First-principles data

Within PBEsol, the (11-20) face of HgPbSTe (#160) (4.8 Å thick film) is found to have a surface energy γ of 0.23 J/m^2. GeCrTe3 (#148) was studied in PBE+D3(BJ), where its maximum local spin moment equals 2.804 Bohr magnetons. When it is measured, the ordered moment is 3 μB (layered van der Waals crystal, ferromagnetic, single crystal, for Cr, 10 K, magnetization). Within PW91, neutral Vac_Hf in HfNbCrN3 (#156) (24-atom host supercell, chemical potentials taken from the elemental phases) (remark: doubtful: it includes the strain energy of another functional's geometry) is found to have a formation energy of 1.20 eV. Within PBE, the (10-10) face of Hf2ZrCN2 (#164) (11.3 Å thick film) is found to have an electron work function of 3.75 eV. Sr2ZrRuO6 (I4/m) was studied in HSE06, where its maximum local spin moment equals 1.510 Bohr magnetons. The (11-20) face of ferroelectric LiNbO3 (10.3 Å thick film) was studied in r2SCAN, where its ionization potential equals 7.27 eV. Cs2KTeH (#123) was studied in PBE+D3(BJ), where its V/N equals 37.8 A^3/atom. Within LDA, a 2D slab of GeBi2Te4 (#160) (1-layer) (remark: doubtful) is found to have an EA of 4.92 eV. The (110) face of L21 VFe2Al (8.0 Å thick film) was studied in PBEsol (remark: doubtful), where its electron work function equals 4.80 eV. Within PET-OMat-S (machine-learned potential), neutral Cu_i in CuAu-ordered Ga2PAs (32-atom host supercell, chemical potentials taken from the elemental phases) is found to have a formation energy of 1.52 eV. Within PBEsol0, Y3TaO7 (#63) is found to have a computed E_gap of 5.69 eV. Within PW91, the (110) surface of WGeSi (I4mm) (9.2 Å film) (remark: doubtful: it includes the strain energy of another functional's geometry) is found to have a surface energy γ of 1.86 J/m^2. Within PBE, the (11-20) surface of Al2NP (R3m) (3.5 Å film) is found to have a surface energy γ of 0.40 J/m^2. Within PBEsol, IrNi3GeSi3 (Pm) is found to have a bulk elastic modulus of 188 GPa. Within PBE+D3, Si2SeS3 (#5) is found to have an electron effective mass m* of 0.50 m0. Within PBEsol, neutral Vac_Ba in cubic perovskite BaNbO3 (simulation box of 40 atoms) (remark: doubtful) is found to have a density of states within about 0.4 eV of the Fermi energy of 0.224 states/eV per atom.